First-principles data

* SiP2O7 (P21/c), In substituting for Si, 1 in 4: HSE06 (remark: doubtful: it includes the strain energy of another functional's geometry) substitutional energy 6.2 eV
* BaScCuTe3 (P21/m, monoclinic): SevenNet-l3i5+D3(BJ) (machine-learned potential) E_f -1.2 eV atom⁻¹
* VSnS2Se2 (P-3m1, trigonal): mBEEF DOS near E_F (about ±0.4 eV) 0.279 states/eV per atom, spin polarization around the Fermi energy 82.67 %, highest spin moment of any atom 1.573 μ_B
* IrPdCuGa (F-43m), Sn substituting for Ga, 1 in 8: rev-vdW-DF2 DOS near E_F (about ±0.4 eV) 0.389 states/eV per atom
* L12 Ni3Sn: PBEsol+DMFT largest long-lived d-shell local moment in the paramagnetic state 0.092 μ_B, largest equal-time local magnetic moment of any d shell 0.986 μ_B
* Sr2Ni2Sn2N (C2/m, monoclinic), (010) surface plane, 8.3 Å thick: SevenNet-l3i5 (machine-learned potential) specific surface energy 0.8 J m-2
* Pd5Ag4 (I4/mmm), neutral Pd vacancy (next to 6 Ag and 6 Pd), 27-atom cell, Ag-rich: HSE06 (remark: doubtful: it includes the strain energy of another functional's geometry) defect formation enthalpy ΔH_f 1.0 eV
* Nb6Fe2CuNi (Fmm2, orthorhombic): PBEsol E_f 0.1 eV atom⁻¹
* Sn5Ge11 (Cm, monoclinic), substitutional phosphorus on the tin site (PSn) (site 1 of 5), substitution level 1/15: HSE12 DOS near E_F (about ±0.4 eV) 0.092 states/eV per atom
* Ti2Ag (I4/mmm, tetragonal), (101) surface plane, 14.1 Å thick: r²SCAN DOS near E_F (about ±0.2 eV) 0.854 states/eV per atom
* CsLiTeCl6 (P312, trigonal): BLYP+D3(BJ) CBM effective mass 2.29 m_0
* Hf3ZrS7Se (P3m1), Te substituting for S (site 1 of 7), 1 in 28: r2SCAN+D3(BJ) substitutional energy 1.4 eV
* zinc-blende aluminum nitride: AFQMC cohesive energy 5.803 eV atom⁻¹ [measured: AlN (P63mc): cohesive energy 5.85 eV per atom (with the zero-point energy taken out)]
* CdI2-type palladium ditelluride, substitutional tungsten on the palladium site (WPd), substitution level 1/9: rev-vdW-DF2 (remark: doubtful: a missing or small moment may come from starting with too little spin, or none) substitutional energy 2.2 eV
* calcium titanium oxide (CaTiO3) (R-3, rhombohedral), neutral oxygen self-interstitial (O(i)), 40-atom host supercell, chemical potentials taken from the elemental phases: MACE-MPA-0 (machine-learned potential) defect formation enthalpy ΔH_f 1.1 eV
* Lu2PbCl2 (R-3m, rhombohedral), ultrathin sheet, 2 layers thick: vdW-DF-cx work function Φ 3.4 eV